Calculated properties

We ran HSE06 hybrid DFT on TiNbC2 (space group R3m) and found that its calculated Eg is 0.00 eV.
We ran HSE06 hybrid DFT on NbAuAl (space group No. 194) and found that its calculated Eg is 0.00 eV.
We ran optB88-vdW on Sr3CaSe8 (space group No. 3) (+0.8% strain applied along the [001] axis) and found that its calculated Eg is 0.63 eV.
We ran sX-LDA on Y2O2Se (space group No. 164) and found that its calculated Eg is 2.77 eV.
When VPd6In (space group P4/mmm) is calculated with HSE06 hybrid DFT, the calculated Eg is 0.00 eV.
When MgZrAuPd (space group No. 216) is calculated with PBEsol+SOC, the calculated Eg is 0.00 eV.
We ran HSE06 hybrid DFT on CdZn4Se5 (space group No. 160) and found that its calculated Eg is 1.94 eV. In the lab, Cd0.2Zn0.8Se (alloy, zincblende, F-43m) shows a band gap of 2.37 eV (film, 300 K, spectroscopic ellipsometry).
We ran HSE06 hybrid DFT on CsRbCaClI3 (space group Imm2) and found that its calculated Eg is 4.99 eV.
When Mo2IrRh (space group No. 25) is calculated with HSE06 hybrid DFT, the calculated Eg is 0.00 eV.
We ran TPSSh on Cd2PbS2Te (space group No. 156) and found that its calculated Eg is 1.19 eV.
When SrGeSeO6 (space group No. 149) is calculated with evGW0@r²SCAN, the calculated Eg is 5.93 eV.
When Hf5Ni3 (space group No. 123) is calculated with WC, the calculated Eg is 0.00 eV.
We ran ωB97X on InSeS (space group P21/c) and found that its calculated Eg is 6.39 eV.
We ran TASK on YInSbAsO8 (space group No. 119) and found that its calculated Eg is 3.16 eV.
We ran HSE12 on La2STeH2 (space group No. 164) and found that its calculated Eg is 2.75 eV.
We ran HSE06 hybrid DFT on Ba2SrWO6 (space group No. 225) (with the lattice vectors of Ba2CaWO6) and found that its calculated Eg is 4.42 eV.